Simulation summary

InAl5N6 (R3, No. 146) by DFT-r2SCAN -> bulk modulus 198 GPa
Ta3Au2 (I4/mmm, No. 139) by EAM (force field) (remark: doubtful: it relaxed to a cell whose proportions differ from the given one's by over 8%) -> atomic volume 18.2 Å³/atom
CaCd2Zn2Te5 (Imm2, No. 44) by DFT-HSE06 -> calculated band gap 1.91 eV
LaSc2NC2 (P-3m1, No. 164) by HISS -> frequency of the lowest Γ-point optical mode (negative values denote imaginary frequencies) 95.14 cm-1
BaMgAu2V2O8 (P-3, No. 147), in the BaMgAg2V2O8 lattice by PET-OMAD-S (machine-learned potential) -> frequency of the lowest Γ-point optical mode (negative values denote imaginary frequencies) -45.15 cm-1
wurtzite-derived Zn2SbN3 by MS-PBEl -> atomic volume 13.2 Å³/atom
Sc3AgAl2 (P4/mmm, No. 123) by DFT-HSE06 -> frequency of the lowest Γ-point optical mode (negative values denote imaginary frequencies) 88.96 cm-1
Ba2Ag5AsSe5S (Cm) by SevenNet-0 (machine-learned potential) -> frequency of the lowest Γ-point optical mode (negative values denote imaginary frequencies) -197.4 cm-1
BeZn4S5 (I-4m2) by DFT-r2SCAN -> frequency of the lowest Γ-point optical mode (negative values denote imaginary frequencies) 73.04 cm-1, direction-averaged lattice contribution to the thermal conductivity at room temperature 20.71 W/mK, basal-plane (⊥ c) lattice thermal conductivity at room temperature 23.07 W/mK, direction-averaged lattice contribution to the thermal conductivity at room temperature with every element isotopically pure 21.96 W/mK
ilmenite MgTiO3, -3% [0001] uniaxial strain by DD-r2SCANH -> calculated band gap 5.88 eV; vs measured: unstrained MgTiO3 (R-3): band gap = 3.7 eV (298 K)
In3SbSe2 (I4/mmm, No. 139) by DFT-r2SCAN -> density of electronic states g(E) within roughly 0.2 eV on either side of the Fermi level 0.298 states/eV per atom, polycrystalline shear modulus in the Voigt-Reuss-Hill approximation 25.13 GPa, Young's modulus E in the Hill approximation 65.52 GPa, elastic stiffness coefficient c11 84.92 GPa, elastic stiffness coefficient c12 46.23 GPa, elastic stiffness coefficient c13 28.53 GPa
GaBNSb (P3m1, No. 156) by DFT-HSE06 -> calculated band gap 0.00 eV
SrAg2Ga (R-3m, No. 166), +1.6% [1-100] uniaxial strain by DFT-HSE06 -> frequency of the lowest Γ-point optical mode (negative values denote imaginary frequencies) 43.09 cm-1
In4N2PSb (P3m1, No. 156), -2% equibiaxial strain in (0001) by HSEsol -> half-trace of the in-plane stress tensor (compression negative) -2.802 GPa
LaLuAg2Cu2Zn6 (Imm2, No. 44), -1.6% equibiaxial strain in (010) by r2SCAN+SOC -> density of electronic states g(E) within roughly 0.4 eV on either side of the Fermi level 0.422 states/eV per atom
Mg2Pd3Sb (P-3m1, No. 164), -1.2% equibiaxial strain in (0001) by DFT-r2SCAN -> perpendicular strain ε⊥ along the (0001) normal 0.910 %
TiCrRu5Ir (Amm2, No. 38) by DFT-HSE06 (remark: doubtful: the cells may be in different spin or electronic states, so their differences needn't come from the stated change) -> formation energy referenced to the P4/mmm phases of TiCrIr6 and TiCrRu6 6.040 meV atom⁻¹
MoN (P63/mmc, No. 194), +0.5% [0001] uniaxial strain by HSE12s -> calculated band gap 0.00 eV; vs measured: unstrained MoN (P63mc): band gap = 0 eV (a metal, no gap)
YPd2In (P63/mmc, No. 194), under an applied pressure of 9 GPa by DFT-r2SCAN -> length of lattice vector a 4.486 Å, unit-cell parameter c 8.638 Å, crystal density 9.190 g/cm3, mean nearest-neighbour (NN) spacing 2.747 Å, average distance from the In site to its 6 nearest neighbors 2.695 Å
Hf2Pb (Cmcm, No. 63), in the Ti2Pb lattice by DFT-PBEsol -> frequency of the lowest Γ-point optical mode (negative values denote imaginary frequencies) 70.19 cm-1
LaAg3Al2 (Cmmm, No. 65) by DFT-r2SCAN -> calculated band gap 0.00 eV
Sr2Cu2GeSi (P4mm, No. 99) by DFT-PBEsol -> bulk modulus 49 GPa
BaPbMgO2Br2 (Cm, No. 8) by DFT-r2SCAN -> calculated band gap 3.22 eV
VReP2 (P-3m1) by SOGGA -> density of electronic states g(E) within roughly 0.4 eV on either side of the Fermi level 0.495 states/eV per atom
AuAl6Si2 (P-62m, No. 189) by MS-B86bl -> atomic volume 16.8 Å³/atom
NbTaCo (Imma, No. 74) by DFT (LDA) -> density of electronic states g(E) within roughly 0.2 eV on either side of the Fermi level 1.290 states/eV per atom
B2PAs (P-4m2, No. 115), under an applied pressure of 12 GPa by DFT-r2SCAN -> frequency of the lowest Γ-point optical mode (negative values denote imaginary frequencies) 260.1 cm-1, direction-averaged lattice contribution to the thermal conductivity at room temperature 567.7 W/mK, basal-plane (⊥ c) lattice thermal conductivity at room temperature 608.9 W/mK, c-axis lattice thermal conductivity at room temperature 485.5 W/mK, direction-averaged lattice contribution to the thermal conductivity at room temperature with every element isotopically pure 622.4 W/mK
FeCo3Sn8 (P422) by PET-OMat-S (machine-learned potential) -> atomic volume 18.7 Å³/atom
NbTiN2 (Pmc21, No. 26) by DFT-PBEsol (remark: without LO-TO splitting) -> ω_max(Γ) 577 cm-1
MgRhZn (I4mm, No. 107) by SCAN+rVV10 -> atomic volume 14.4 Å³/atom
Cd5ZnTe2S2Se2 (Cm, No. 8) by PET-OMat-S (machine-learned potential) -> bulk modulus 44 GPa
Sc2AlGaN4 (R3m, No. 160) by PET-OMat-S (machine-learned potential) (remark: without LO-TO splitting) -> ω_max(Γ) 696 cm-1